| Formula | Space group | experiment | Method | Remark | Result |
|---|---|---|---|---|---|
| Li2CdGeS4 | Pmn21 | band gap = 3.1 eV (powder, diffuse reflectance) | DFT-HSE06 | - | calculated minimum direct band gap 3.46 eV |
| wurtz-stannite Cu2CdSiS4 | - | band gap = 2.52 eV (powder, UV/Vis/NIR diffuse reflectance), band gap = 2.45 eV (wurtz-stannite, 300 K, indirect), density = 4.258 g/cm³ (wurtz-stannite, 300 K, X-ray) | r²SCANh | - | calculated minimum direct band gap 2.18 eV; calculated band-gap energy (incl. SOC) 2.17 eV; D_calc 4.29 g/cc; energy above the lowest-energy combination of other phases -29 meV/atom |
| CuZn2GaTe4 | I-42m | - | r²SCANh | - | calculated minimum direct band gap 1.74 eV; calculated band-gap energy (incl. SOC) 1.52 eV; D_calc 5.77 g/cc; energy above the lowest-energy combination of other phases 4 meV/atom |
| Li3CuS2 | Ibam | - | DFT-HSE06 | - | calculated minimum direct band gap 3.12 eV |
| LiNdTi2O6 | Pmc2_1 | - | DFT-HSE06 | 4f levels left out | calculated minimum direct band gap 4.81 eV; calculated band-gap energy (incl. SOC) 4.71 eV |
| antiperovskite Ca3SnO | - | - | DFT-HSE06 | - | calculated minimum direct band gap 0.38 eV; D_calc 3.76 g/cc; energy above the lowest-energy combination of other phases -49 meV/atom |
| TlPbPS4 | Pnma | - | DFT-HSE06 | - | calculated minimum direct band gap 2.75 eV |
| InP3O9 | Cc | InP3O9 (phase not stated): band gap = 5.6 eV | DFT-HSE06 | - | calculated minimum direct band gap 6.62 eV; calculated band-gap energy (incl. SOC) 6.62 eV |
| K2Te3O7 | P-1 | - | DFT-HSE06 | - | calculated minimum direct band gap 4.26 eV |
| Bi2CdO4 | I4_1/amd | - | DFT-HSE06 | - | calculated minimum direct band gap 4.28 eV; calculated band-gap energy (incl. SOC) 4.14 eV; D_calc 7.77 g/cc; energy above the lowest-energy combination of other phases -17 meV/atom |
| cubic perovskite KNbO3 | - | density = 4.634 g/cm³ (cubic perovskite, calculated from crystal structure) | B3LYP | - | calculated minimum direct band gap 3.85 eV; calculated band-gap energy (incl. SOC) 3.12 eV; D_calc 4.62 g/cc; energy above the lowest-energy combination of other phases 18 meV/atom |
| LaMoO4 | P21/c | - | r²SCANh | - | calculated minimum direct band gap 1.38 eV; calculated band-gap energy (incl. SOC) 1.34 eV; D_calc 6.21 g/cc; energy above the lowest-energy combination of other phases 72 meV/atom |